| formula | space group | system | method | remark | volume [Å³ per atom] | observed |
|---|---|---|---|---|---|---|
| S | Pm-3m | - | DFT (r2SCAN) | - | 17 | S (Fddd): volume = 25.78 Å³/atom (diffraction) |
| orthorhombic Mn-Pd-Ni compound Mn2Pd3Ni3 | No. 47 | - | GAM | - | 14 | - |
| TiSnPtS6 | P3m1 | -1.6% biaxial strain in the (0001) plane | rev-vdW-DF2 | - | 20 | - |
| triclinic C10HgMn2O10 | No. 2 | (010) biaxial strain, ε = +1.5% | rVV10 | - | 16 | unstrained C10HgMn2O10 (P-1): volume = 16.19 Å³/atom (diffraction) |
| monoclinic Ag-Al-In compound Ag6AlIn3 | No. 8 | - | DFT (r2SCAN) | - | 19 | - |
| monoclinic Ge13SiC2 | No. 8 | -1% [001] uniaxial strain | PET-MAD-S 1.6+D3(BJ) (machine-learned potential) | - | 19 | - |
| monoclinic barium calcium manganese antimonide (BaCaMn4Sb4) | No. 6 | - | DFT (r2SCAN) | doubtful: it relaxed to a cell whose proportions differ from the given one's by over 8% | 26 | - |
| tetragonal mercury cadmium sulfide (Hg2Cd5S7) | No. 119 | - | Stillinger-Weber (force field) | - | 25 | - |
| cubic Ti-Cr-Ir-Zn compound TiCrIrZn | No. 216 | -2% [001] uniaxial strain | PET-OMat-S (machine-learned potential) | - | 14 | - |
| C20F18 | C2 | - | DFT-LDA | - | 10 | - |
| Rb2BaCd2Se4 | C2/m | - | PET-OMat-S (machine-learned potential) | - | 35 | - |
| rhombohedral cobalt palladium platinum telluride (CoPd2PtTe6) | No. 148 | - | hybrid DFT (HSE06) | - | 23 | - |
| tetragonal yttrium iron carbide (YFe2C2) | No. 139 | - | hybrid DFT (HSE06) | - | 11 | - |
| PtCu6In | P-6m2 | - | DFT (r2SCAN) | - | 13 | - |
| cubic vanadium germanide (VGe) | No. 198 | - | DFT-LDA | - | 14 | - |
| tetragonal tin fluoride (SnF2) | No. 129 | - | hybrid DFT (HSE06) | - | 15 | SnF2 (P212121): volume = 18.11 Å³/atom (diffraction) |
| orthorhombic Ni-Pd-In compound NiPd4In | No. 65 | - | PET-OMat-S (machine-learned potential) | - | 15 | - |
| Ti2HfS4Se2 | Cm | - | DFT-LDA | - | 20 | - |
| monoclinic indium tin selenide (In2SnSe3) | No. 11 | - | SCAN+rVV10 | - | 26 | - |
| trigonal Pb4Mg2Se5Te | No. 164 | (11-20) biaxial strain, ε = -1.2% | hybrid DFT (HSE06) | - | 27 | - |
| Ti9Mn3CN2 | P-3m1 | - | hybrid DFT (HSE06) | - | 14 | - |
| tetragonal Fe-Pt compound FePt3 | No. 139 | - | MACE-MPA-0 (machine-learned potential) | - | 15 | FePt3 (Pm-3m): volume = 14.42 Å³/atom (diffraction) |
| MoCu3 | Pm-3n | - | DFT (PBEsol) | - | 13 | - |
| cubic Ta-Ni compound TaNi | No. 221 | - | HISS | - | 14 | - |